DFT results

formula; symmetry; case; functional; remark; result; experiment
Ag2CO3; C2/m; at 2.5 GPa; r²SCAN; -; "distance from oxygen to the furthest atom in its first coordination sphere 1.294 Å; dilatation ΔV/V -4.799 %"; -
cesium thallium trichloride (CsTlCl3); Fm-3m; -3% equibiaxial strain in (001); GGA-PBEsol; -; mean atomic volume 31.9 Å³ per atom; -
vanadium(V) sulfide (V2S5); I4/mmm; -; DFT-LDA; doubtful: it includes the strain energy of another functional's geometry; ΔE_f -0.42 eV atom⁻¹; -
CaSnSe2Te; -; sheet; HSE; doubtful: this k-mesh is coarse for a metal; WF 5.51 eV; -
AgGaOS; R3m; -; revTPSS; -; density of states within about 0.2 eV of the Fermi energy 0.112 states/eV per atom; -
FeB-type TiSi; Pnma; +1.6% uniaxial strain along [001]; GGA-PBEsol; -; "a-axis lattice constant 6.429 Å; lattice parameter b 3.611 Å; c-axis lattice parameter 5.044 Å; crystal density 4.308 g/cm3; average nearest-neighbor distance 2.476 Å; shortest bond length from Ti to its first coordination sphere 2.556 Å"; "TiSi (Pnma): a = 6.55, b = 3.64, c = 4.99 Å (published cell of synthetic TiSi, on the paper's own axes); unstrained TiSi (Pnma): density 4.21 g/cm³ (X-ray)"
InAl2Bi3; I-4m2; -; PET-MAD-S 1.6+D3(BJ) (machine-learned potential); -; "elastic stiffness coefficient c44 30.10 GPa; ν_H 0.282; longitudinal wave speed c_L in a polycrystal 3.360 km/s; transverse elastic wave velocity in the polycrystal 1.851 km/s; Debye temperature from elastic constants 190.1 K"; -
HfZrTiN3; P3m1; -; PET-OMat-S (machine-learned potential); -; bulk modulus B 244 GPa; -